Computed values

Formula & Symmetry & Case & Functional & Remark & Volume [Å3/atom] & lab value \\
\hline
B2 TiRu & Pm-3m & -1% uniaxial strain along [111] & SCAN+rVV10 & - & 14 & unstrained TiRu (Pm-3m): volume = 14.42 Å³/atom (diffraction) \\
ordered Hf$_{0.8}$Ti$_{0.2}$SeTe & P3m1 & - & rev-vdW-DF2 & - & 27 & - \\
Ni$_4$FeRu & No. 47 & - & PBEsol & - & 11 & - \\
tetragonal tungsten bronze K$_{2}$LaNb$_{5}$O$_{15}$ & P4/mbm & - & PBEsol & - & 13 & - \\
gallium(III) sulfide & R$\bar{3}$m & - & rVV10 & - & 20 & Ga2S3 (Cc): volume = 21.34 Å³/atom (294 K, diffraction) \\
Co3CuAl3 & R3m & +1.5% uniaxial strain along [0001] & r2SCAN & doubtful & 13 & - \\
RuCoSi4 & R-3m & at 20 GPa & r2SCAN & - & 13 & - \\
MgB2GeN4 & I-42m & - & PET-MAD-S 1.6 (machine-learned potential) & - & 8 & - \\
Co$_{5}$Al$_{6}$ & Immm & ε_[100] = -0.8%, uniaxial & PBEsol & - & 12 & - \\
Ca$_{3}$TaO$_{6}$ & C2/m & (100) biaxial strain, ε = +3% & AM05 & - & 14 & - \\
NbCo3NiAg & R3m & at 4 GPa & r2SCAN & - & 12 & - \\
ordered Ba$_{0.5}$Sr$_{0.5}$Ga$_{3}$Al$_{0.5}$In$_{0.5}$ & Imm2 & (010) biaxial strain, ε = +1% & r2SCAN & - & 23 & - \\